formula  symmetry  system  functional  remark  result  observed
O2 Sn1 Sr1  P4mm, No. 99  -  rev-vdW-DF2  doubtful: the cell is unstable against strain in DFT  elastic modulus C11 82.86 GPa; elastic modulus C12 105.6 GPa; elastic modulus C13 41.95 GPa; elastic modulus C33 31.93 GPa; elastic modulus C44 27.56 GPa  -
Pb  Im-3m  -  DFT-PBE  doubtful: the cell is unstable against strain in DFT  elastic modulus C11 23.15 GPa; elastic modulus C12 45.09 GPa; elastic modulus C44 14.55 GPa  -
Cu1 In2 Li1  F-43m, No. 216  -  PET-MAD-S 1.6 (machine-learned potential)  -  elastic modulus C11 41.71 GPa; elastic modulus C12 61.54 GPa; elastic modulus C44 11.96 GPa  -
Bi1 Ca2 Cu1 O4  P4/mmm, No. 123  -  MACE-MPA-0 (machine-learned potential)  -  elastic modulus C11 269.4 GPa; elastic modulus C12 107.8 GPa; elastic modulus C13 15.19 GPa; elastic modulus C33 103.7 GPa; elastic modulus C44 -12.49 GPa  -
Ag1 Mg1 Sb1 Zn1  F-43m, No. 216  -  SevenNet-l3i5 (machine-learned potential)  -  elastic modulus C11 41.81 GPa; elastic modulus C12 60.00 GPa; elastic modulus C44 -14.59 GPa  -
Ni  -  -  DFT-PBE  -  elastic modulus C11 278.1 GPa; elastic modulus C12 157.7 GPa; elastic modulus C44 130.9 GPa; isotropic Poisson ratio (VRH) 0.291; longitudinal wave speed c_L in a polycrystal 6.023 km/s; S-wave velocity of the polycrystalline material 3.268 km/s  C11 247 GPa (cubic, single crystal, 298 K), C12 147.3 GPa (single crystal, 293 K, adiabatic), C44 131.7 GPa (0 K), Poisson's ratio 0.31 (293 K), longitudinal speed of sound 5.63 km/s (polycrystal, 293 K), transverse speed of sound 3078 m/s (293 K, unmagnetised, hard)
C2 Cu1 Fe1 O6  R-3, No. 148  at the lattice parameters of MnFeC2O6  MACE-MPA-0 (machine-learned potential)  -  elastic modulus C11 43.02 GPa; elastic modulus C12 177.2 GPa; elastic modulus C13 39.15 GPa; elastic modulus C33 108.2 GPa; elastic modulus C44 -63.46 GPa  -
As2 Ga1 In1  P3m1, No. 156  at the lattice parameters of InGaSb2  CHGNet 0.3.0 (machine-learned potential)  -  elastic modulus C11 32.42 GPa; elastic modulus C12 9.29 GPa; elastic modulus C13 -6.98 GPa; elastic modulus C33 -23.07 GPa; elastic modulus C44 5.82 GPa  -
Co1 Cu4 Ni1  R-3m, No. 166  -  MACE-MPA-0 (machine-learned potential)  -  elastic modulus C11 82.52 GPa; elastic modulus C12 98.57 GPa; elastic modulus C13 89.55 GPa; elastic modulus C33 105.0 GPa; elastic modulus C44 15.06 GPa  -
La1 O6 Sc2 Y1  P3m1, No. 156  -  MACE-MPA-0 (machine-learned potential)  -  elastic modulus C11 182.8 GPa; elastic modulus C12 162.6 GPa; elastic modulus C13 99.12 GPa; elastic modulus C33 177.8 GPa; elastic modulus C44 69.32 GPa  -
Ga2 O2 Se1  I4/mmm, No. 139  -  DFT (LDA)  doubtful: the cell is unstable against strain in DFT  elastic modulus C11 194.6 GPa; elastic modulus C12 172.7 GPa; elastic modulus C13 47.61 GPa; elastic modulus C33 144.3 GPa; elastic modulus C44 -69.56 GPa  -
Au2O in the cuprite structure  -  -  DFT (LDA)  -  elastic modulus C11 133.6 GPa; elastic modulus C12 130.5 GPa; elastic modulus C44 -0.71 GPa  -